DFT results

Within HSE06, trigonal Cs3ScSi2O6F2 in P-3m1 is found to have a theoretical minimum vertical gap between the valence and conduction bands of 5.98 eV.
trigonal bismuth sulphide in P-3m1 was studied in optB88-vdW, where its theoretical minimum vertical gap between the valence and conduction bands equals 0.78 eV. Experiment gives Bi2S3 (Pnma) a smallest direct gap of 1.7 eV (electrodeposited film).
G-type lanthanum pyrosilicate was studied in HSE06, where its theoretical minimum vertical gap between the valence and conduction bands equals 6.94 eV and its theoretical Eg^SOC equals 6.94 eV.
Within HSE06, rhombohedral PtSnTe2Cl2 in R-3m is found to have a theoretical minimum vertical gap between the valence and conduction bands of 1.33 eV.
Bi3SbTe6 in P21/m was studied in HSE06, where its theoretical minimum vertical gap between the valence and conduction bands equals 1.00 eV.
Within HSE06, orthorhombic YMoB4 in Pbam is found to have a theoretical minimum vertical gap between the valence and conduction bands of 0.64 eV. As measured, YMoB4 (Pbam) has a band gap of 0.28 eV (resistivity vs temperature).
ThW6S8 in R-3 was studied in HSE06, where its theoretical minimum vertical gap between the valence and conduction bands equals 1.48 eV and its theoretical Eg^SOC equals 1.32 eV.
Within HSE06, α-NF3 in Pnma is found to have a theoretical minimum vertical gap between the valence and conduction bands of 9.23 eV.
Within HSE06, tetragonal PaMgCSb in P4/nmm is found to have a theoretical minimum vertical gap between the valence and conduction bands of 1.06 eV.
orthorhombic NaAlSi5 in Cmc2_1 was studied in HSE06, where its theoretical minimum vertical gap between the valence and conduction bands equals 0.48 eV.
orthorhombic YMgScS4 in Imma was studied in HSE06, where its theoretical minimum vertical gap between the valence and conduction bands equals 2.68 eV.
Within HSE06, tetragonal K5(O2)Br3 in P4/mbm is found to have a theoretical minimum vertical gap between the valence and conduction bands of 3.28 eV.
orthorhombic MgAl3As3Te in Pmn2_1 was studied in r2SCAN, where its theoretical minimum vertical gap between the valence and conduction bands equals 2.22 eV and its theoretical Eg^SOC equals 2.09 eV.
Within HSE06+D3, orthorhombic Cd2AsI in Pmma is found to have a theoretical minimum vertical gap between the valence and conduction bands of 1.85 eV, a theoretical Eg^SOC of 1.73 eV, a volumetric mass density of 5.66 g/cm^3 and an energy relative to competing phases of 41 meV per atom.
Within HSE06, rhombohedral ZnBeSiO4 in R3 is found to have a theoretical minimum vertical gap between the valence and conduction bands of 6.14 eV.
orthorhombic K4AuI3 in Cmmm was studied in HSE06, where its theoretical minimum vertical gap between the valence and conduction bands equals 3.69 eV.
Within HSE06, Tl2In10Ge3Te19 in C2 is found to have a theoretical minimum vertical gap between the valence and conduction bands of 1.54 eV.
Within HSE06, GeSe in P213 is found to have a theoretical minimum vertical gap between the valence and conduction bands of 1.65 eV and a theoretical Eg^SOC of 1.59 eV. In the lab, GeSe (Pnma) shows a smallest direct gap of 1.15 eV (single crystal, room-temperature absorption) and a band gap of 1.0 eV (single crystal, optical absorption).
rhombohedral ZnBPO in R3m was studied in r2SCAN, where its theoretical minimum vertical gap between the valence and conduction bands equals 0.33 eV.
Within r²SCAN+U, tetragonal Ni4VO5 in I4/m is found to have a theoretical minimum vertical gap between the valence and conduction bands of 1.09 eV.
orthorhombic ScSI in Pmmn was studied in HSE06, where its theoretical minimum vertical gap between the valence and conduction bands equals 2.75 eV.
BaSnIr2O6 in C2/m was studied in HSE06, where its theoretical minimum vertical gap between the valence and conduction bands equals 3.13 eV, its volumetric mass density equals 7.83 g/cm^3 and its energy relative to competing phases equals 32 meV per atom.
chalcopyrite cadmium silicon diarsenide in I-42d was studied in HSE06, where its theoretical minimum vertical gap between the valence and conduction bands equals 1.43 eV. Experimentally, it has a band gap of 1.6 eV (chalcopyrite, 298 K).
monoclinic Nb8SiO22 in C2 was studied in r²SCANh, where its theoretical minimum vertical gap between the valence and conduction bands equals 3.91 eV, its theoretical Eg^SOC equals 3.62 eV, its volumetric mass density equals 4.55 g/cm^3 and its energy relative to competing phases equals 3 meV per atom.